Calculated properties

Calculations on Al2NP (space group #38) with rVV10 (remark: without LO-TO splitting) yield a highest zone-center phonon of 869 cm⁻¹.
When GaAs (F-43m) is measured, the highest zone-centre phonon is 269 cm⁻¹ (far-infrared ellipsometry). Calculations on rock-salt gallium(III) arsenide with MS2 (remark: without LO-TO splitting) yield a highest zone-center phonon of 161 cm⁻¹.